Computed values

CoMn2Ge (Imm2) was studied in DFT (r2SCAN), where its formation energy per atom equals -0.14 eV atom⁻¹.
ordered CdSn0.5Ge0.5P2 (I-4) was studied in r²SCAN+rVV10, where its κL along the highest-κ direction at 300 K (r2SCAN, BTE) equals 13.91 W m⁻¹ K⁻¹ and its relative increase in κph at T = 300 K with all elements monoisotopic (r²SCAN including dispersion forces) equals 4.52 %.
Within r²SCAN+rVV10, the (110) surface of Cs2NaSbCl6 double perovskite (Fm-3m) is found to have a γ_surf of 0.28 J/m^2.
Within DFT (r2SCAN), the (110) surface of TaV3 (Fm-3m) is found to have a work function of 4.65 eV.
Within hybrid DFT (HSE06), ScAsO3 (Pnma) (temperature: 300) is found to have a phonon thermal conductivity in the direction of highest conductivity at 300 K from HSE06 Boltzmann transport calculations of 7.11 W m⁻¹ K⁻¹, a mean phonon thermal conductivity κph at 300 K for isotopically pure material (Boltzmann transport, HSE06) of 6.26 W m⁻¹ K⁻¹, a relative contribution of four-phonon processes to the scattering of heat-carrying modes at 300 K, from the Boltzmann transport equation with HSE06 of 3.4 %, a thermal-conductivity-weighted median phonon mean free path at 300 K from HSE06 BTE calculations of 25.5 nm, a BTE-calculated a-axis lattice thermal conductivity κL at T = 300 K at the HSE06 level of 6.02 W m⁻¹ K⁻¹ and a κ_lat along the b axis at 300 K from the phonon Boltzmann equation in HSE06 of 7.11 W m⁻¹ K⁻¹.
Within phonons alone in r²SCAN, at 300 K, TiSc2N3 (P-3m1) is found to have an electronic mean free path ℓ at T = 300 K from r²SCAN, with any spin–orbit coupling correction included of 7.3 nm and a phonon-limited electrical resistivity at 300 K (r2SCAN, including any spin-orbit correction) of 22.57 uOhm cm.
the Ga2Cu5Pd(041) surface (Pbam) was studied in DFT (r2SCAN), where its work function equals 4.80 eV.
WPb2O5 (C2/m) was studied in DD-RSH-CAM with spin-orbit coupling, where its calculated band-gap energy equals 4.80 eV. Experimentally, WPb2O5 (C2/m) has an optical gap of 3.9 eV (at an unstated temperature, by ultraviolet and visible reflectance, on a powder).
Within DFT (r2SCAN), the Cr3Si-type AlNb3(111) surface is found to have a γ_surf of 2.16 J/m^2.
PdSi64 (P-43m) was studied in DFT (r2SCAN), where its mean atomic volume equals 20.0 Å³/atom.
the Co23Zr6(100) surface (Fm-3m) was studied in DFT (r2SCAN), where its γ_surf equals 2.35 J/m^2.
Within DFT (r2SCAN), Lu4Ba3O9 (R3) (remark: without LO-TO splitting) is found to have a highest optical phonon frequency at Γ of 685 cm^-1.